PBEsol+DMFT run on hexagonal MoN2 (space group P6_3/mmc), +1.6% uniaxial deformation along [1-100] finished: largest persistent d-electron local moment in the paramagnet = 0.051 Bohr magnetons, largest instantaneous d-shell magnetic moment = 1.673 Bohr magnetons
GAM run on rhombohedral Y2PtTe (space group R-3m) finished: formation enthalpy = -0.8 eV per atom
WC run on tetragonal Sr2CrTaO6 (space group I4/m) (remark: not the ground state) finished: highest spin moment of any atom = 2.558 Bohr magnetons
rVV10 run on trigonal Zr2HfS2Se4 (space group P3m1), lattice fixed to that of Zr2PtS2Se4 (remark: without LO-TO splitting) finished: highest phonon wavenumber at q = 0 (without LO–TO splitting) = 309 cm-1
r2SCAN+D3(BJ) run on Hf3Se2S3Te (space group P1) finished: cell volume per atom = 25 Å³ per atom
DFT-PBEsol run on Pb4SSe2Te (space group R3m), +3% biaxial strain in the (11-20) plane, other dimensions held finished: lowest optical-branch frequency at the BZ center (negative for an imaginary mode) = 26.11 cm-1
GFN1-xTB (tight binding) run on orthorhombic ordered Ga0.6Al0.4P0.6As0.4 (space group Imm2) finished: cell volume per atom = 22 Å³ per atom
DFT (r2SCAN) run on cubic SrMgAgBi (space group F-43m) finished: ρ = 6.514 g/cc, average distance from each atom to its closest neighbor = 3.287 Å, a-axis length = 7.590 Å, avg. NN distance at the Mg site (8 neighbors) = 3.287 Å
PET-MAD-S 1.6 (machine-learned potential) run on Sr2PdH4 (space group I4/mmm) finished: bulk modulus K = 38 GPa
DFT (LDA) run on rhombohedral Zn2BiSbO6 (space group R-3) finished: calculated energy gap = 2.2 eV
hybrid DFT (HSE06) run on tetragonal La4SnSeS2 (space group I-4m2) finished: DOS within ~0.4 eV of EF = 0.349 states/eV per atom, Hill-averaged shear modulus GH = 39.10 GPa, aggregate Young's modulus Y (VRH) = 98.56 GPa, maximum zone-centre phonon frequency ω_max of the modelled cell = 244.7 cm-1, excess enthalpy over a mechanical mixture of I4/mmm La4SnSe3 and I4/mmm La4SnS3 = 1.247 meV/atom, Poisson's ratio νH in the Hill approximation = 0.260
HSE06+D3(BJ) run on SiP (space group P-3m1), -1% biaxial strain in the (0001) plane finished: calculated direct band gap = 2.774 eV; vs experiment: unstrained SiP (Cmc21): band gap 1.71 eV